Computed values

[PET-OMat-S+D3(BJ) (machine-learned potential)] Ba3SrO4 (space group Pm-3m), under +1.5% shear between [110] and [001]: ΔE vs. the undeformed cell = 0.556 meV atom⁻¹, shear stress = 0.559 GPa
[DFT (PBEsol)] Ru3Co (space group R-3m), on the lattice of Ru3Rh (remark: doubtful): N(E) within ~0.2 eV of EF = 1.278 states/eV per atom, highest spin moment of any atom = 1.462 μ_B
[DFT (r2SCAN)] La2Co3 (space group Cmce): N(E) within ~0.2 eV of EF = 0.888 states/eV per atom, electron spin polarization in an energy window around EF = -28.41 %, highest spin moment of any atom = 1.578 μ_B; vs observed: ordered moment 0.35 μB (powder, for Co, neutron diffraction)
[LAK] ZrTa2C3 (space group P-3m1), under biaxial strain of +1.2% in the (0001) plane: calculated Eg = 0.00 eV
[DFT (PBE)] SrZrZn4Si4 (space group P4mm) (remark: doubtful): N(E) within ~0.2 eV of EF = 0.301 states/eV per atom
[DFT (PBEsol)] HfO2 (space group Pca21): hole conductivity effective mass (directional harmonic mean) = 1.910 m_e
[DFT (r2SCAN)] SrMn7O12 (space group Im-3): magnetic moment per atom = 1.35 μB per atom
[PBEsol+D3(BJ)] Li2AuGe (space group F-43m): N(E) within ~0.2 eV of EF = 0.245 states/eV per atom, average Fermi velocity = 10.07 10⁵ m/s
[DFT (PBE)] CdMnS2 (space group Cm), with the lattice vectors of CdZnS2: magnetic moment per atom = 1.25 μB per atom
[PET-OMat-S (machine-learned potential)] dhcp Al: volume per atom = 16.4 Å^3/atom; vs observed: Al (Fm-3m): volume 16.41 Å³/atom (diffraction)
[PET-OMAD-S (machine-learned potential)] paraelectric LiNbO3, under biaxial strain of -1.5% in the (11-20) plane: volume per atom = 10.4 Å^3/atom; vs observed: unstrained LiNbO3 (R-3c): volume 10.29 Å³/atom (diffraction)
[DFT (PBEsol)] Hf2ZrNiSi4 (space group Pm): N(E) within ~0.2 eV of EF = 0.495 states/eV per atom